* zinc blende CdS: PBEsol density 4.856 g/cm³, mean distance to the nearest neighbour 2.522 Å, lattice constant a 5.825 Å, mean distance from the S site to its 4 nearest neighbours 2.522 Å [measured: density = 4.82 g/cm³ (cubic), a = 5.83 Å (cF8)]
* alpha-Ga2O3 (R-3c): PBEsol density 6.394 g/cm³, mean distance to the nearest neighbour 1.932 Å, lattice constant a 5.006 Å, lattice constant c 13.46 Å, mean distance from the O site to its 4 nearest neighbours 2.006 Å [measured: density = 6.44 g/cm³ (α, X-ray density), a = 4.982, c = 13.433 Å (α (corundum))]
* L12 NbRu<sub>3</sub>: PBEsol density 11.52 g/cm³, mean distance to the nearest neighbour 2.723 Å, lattice constant a 3.851 Å, mean distance from the Ru site to its 12 nearest neighbours 2.723 Å
* PW (Fm-3m, No. 225): r2SCAN density 11.81 g/cm³, mean distance to the nearest neighbour 2.472 Å, lattice constant a 4.943 Å, shortest distance from W to another atom 2.472 Å [measured: PW (MnP type, Pnma): density = 12.06 g/cm³ (direct density measurement)]
* FeNiS<sub>2</sub>Sb<sub>2</sub> (Pm, No. 6): PBE (remark: doubtful) density 6.637 g/cm³, mean distance to the nearest neighbour 2.395 Å, lattice constant a 4.887 Å, lattice constant b 3.691 Å, lattice constant c 5.855 Å, β of the conventional cell 90.27 °
* zinc blende HgSe (F-43m, No. 216): PBE density 7.551 g/cm³, mean distance to the nearest neighbour 2.713 Å, lattice constant a 6.265 Å, mean distance from the Hg site to its 4 nearest neighbours 2.713 Å [measured: density = 8.24 g/cm³ (tiemannite, calculated from X-ray cell), a = 6.069 Å (tiemannite)]
* SeTeZr (P3m1, No. 156): PBE+D3(BJ) density 6.229 g/cm³, mean distance to the nearest neighbour 2.750 Å, lattice constant a 3.801 Å, lattice constant c 6.345 Å, mean distance from the Zr site to its 6 nearest neighbours 2.789 Å
* MnP-type PdSi (Pnma, No. 62): PBEsol density 7.686 g/cm³, mean distance to the nearest neighbour 2.429 Å, lattice constant a 5.543 Å, lattice constant b 3.446 Å, lattice constant c 6.085 Å, mean distance from the Pd site to its 10 nearest neighbours 2.650 Å [measured: density = 7.69 g/cm³, a = 5.65, b = 3.4, c = 6.15 Å (powder, X-ray diffraction, on the paper's own axes)]
* spinel LiO<sub>4</sub>V<sub>2</sub>, started as Fd-3m: PBE density 4.062 g/cm³, mean distance to the nearest neighbour 1.951 Å, lattice constant a 8.268 Å, shortest distance from V to another atom 1.986 Å [measured: a = 8.24 Å (cubic spinel, diffraction)]
* CN<sub>2</sub>SiTi<sub>2</sub> (P3m1, No. 156): PBEsol density 5.011 g/cm³, mean distance to the nearest neighbour 2.023 Å, lattice constant a 2.924 Å, lattice constant c 7.334 Å, mean distance from the Si site to its 3 nearest neighbours 1.949 Å
* Al<sub>2</sub>GaInS<sub>6</sub> (R3, No. 146): PBE density 3.762 g/cm³, mean distance to the nearest neighbour 2.425 Å, lattice constant a 6.252 Å, lattice constant c 16.86 Å, mean distance from the S site to its first shell of neighbours 2.474 Å
* 4H-SZn, started as P63mc: PBE density 4.006 g/cm³, mean distance to the nearest neighbour 2.358 Å, lattice constant a 3.848 Å, lattice constant c 12.60 Å, shortest distance from Zn to another atom 2.357 Å [measured: a = 3.82, c = 12.48 Å (4H); SZn (wurtzite, P63mc): density = 4.1 g/cm³ (synthetic)]